Simulation summary

formula; symmetry; case; method; remark; result; lab value
Ag3In; P-3m1; (10-10) slab, slab thickness = 5.2 Å; r²SCAN; -; "nearest-neighbor distance averaged over all atoms 2.820 Å; film thickness t from the outermost nuclear positions 3.476 Å; shortest interatomic distance d_min 2.816 Å"; -
silver indium telluride; I-42d; -; LDA; -; V/N 32.0 Å³ per atom; volume 33.02 Å³/atom (diffraction)
diindium tritelluride; R-3m; ultrathin sheet, 1-layer slab; PBE+D3(BJ); -; formation energy from the elements -0.15 eV/atom; -
rock-salt YS; Fm-3m; (001) surface, 8.3 Å film; PBE+SOC; -; theoretical band gap 0.00 eV; bulk YS (Fm-3m): band gap 0 eV (a metal, no gap)
ordered In0.4Al0.4Ga0.2As0.8Sb0.2; Cm; -; PET-OMAD-S (machine-learned potential); -; bulk modulus K 57 GPa; -
K2PdCl6; Fm-3m; (111) surface, 23.0 Å film; HSE06@PBE; -; conduction band minimum below the vacuum level 5.44 eV; -
thorium oxyselenide; P4/nmm; -; r²SCAN; -; "theoretical largest spacing between adjacent energy levels near the Fermi level 1.232 eV; theoretical occupied-unoccupied gap 1.232 eV"; band gap 1.65 eV (single crystal, single-crystal optical absorption)
GaAlN2; R3m; Sn substituting for Ga (site 2 of 4), 25% Sn; LDA; doubtful: the moment doesn't fit the electron count, so bands are partly filled on this k-mesh; "theoretical largest spacing between adjacent energy levels near the Fermi level 0.911 eV; theoretical occupied-unoccupied gap 0.000 eV"; -